| formula | space group | system | method | remark | result | measured |
|---|---|---|---|---|---|---|
| beta-SbBr$_3$ | - | - | hybrid DFT (HSE06) | - | computed band gap 3.85 eV | - |
| chalcopyrite CdSiAs$_2$ | - | temperature: 300, grain: 50 | Boltzmann equation in r²SCAN | - | mean lattice thermal conductivity at 300 K by the Boltzmann equation in r2SCAN 7.68 W/(m K); lattice thermal conductivity in its worst direction at 300 K by the Boltzmann equation in r2SCAN 7.11 W/(m K); ratio of the best direction's lattice thermal conductivity to the worst's at 300 K by the Boltzmann equation in r2SCAN 1.12; mean width of the phonons, as a share of their frequency, at 300 K by the Boltzmann equation in r2SCAN 0.99 %; share of the lattice thermal conductivity that is tunnelling between modes at 300 K by the Boltzmann equation in r2SCAN 1.52 %; mean lattice thermal conductivity in r2SCAN at 300 K in grains of 50 nm 2.4 W/(m K) | - |
| orthorhombic SiP$_2$ | Pnma | - | r²SCAN+rVV10 | - | volume 20.6 Å³/atom | SiP2 (Pa-3): volume = 15.36 Å³/atom (diffraction) |
| cubic YSc$_3$O$_6$ | Ia-3 | - | hybrid DFT (HSE06) | - | computed least direct gap 5.48 eV; computed band gap with spin-orbit coupling 5.43 eV; density 4.22 g/cm³; energy above competing phases 33 meV/atom | - |
| orthorhombic RbPrZnS$_3$ | Cmcm | (041) face | r²SCAN+rVV10 | perhaps lowered by a distortion | surface energy 0.50 J/m2 | - |
| Sc2ReRu | Fm-3m | no spin | DFT (r2SCAN) | - | energy of formation -0.11 eV/atom | - |
| tetragonal CuGeSiBAs$_4$ | I-4 | - | DFT (r2SCAN) | - | density 5.16 g/cm³; energy above competing phases 72 meV/atom; cohesive energy 3.79 eV/atom | - |
| tetragonal ZrSnO$_4$ | I4$_1$md | wavelength: 193, thickness: 1200, diameter: 40, bias: 3, gap: HSE06, bands: semilocal | HSE06, with r²SCAN's spin-orbit correction | - | computed band gap in the photodiode 4.05 eV | - |
| hexagonal NaAlO$_2$ | P6$_3$/mmc | temperature: 300, grain: 2 | DFT (r2SCAN) | - | lattice thermal conductivity along c at 300 K by the Boltzmann equation in r2SCAN 13.16 W/(m K) | - |
| trigonal NaTlBi$_2$ | P-3m1 | - | HSE06, intrinsic part, bands filled at 300 K | - | spin Hall conductivity in HSE06 277 ħ/e S/cm; spin Hall conductivity in HSE06 with the spin along its own flow 120 ħ/e S/cm | - |
| Sc2Tc3Ru | P63/mmc | (10-10) surface | DFT (r2SCAN) | - | work function 3.55 eV | - |
| trigonal Si$_2$OS$_3$ | P-31m | - | DFT (r2SCAN) | - | bulk modulus 18 GPa | - |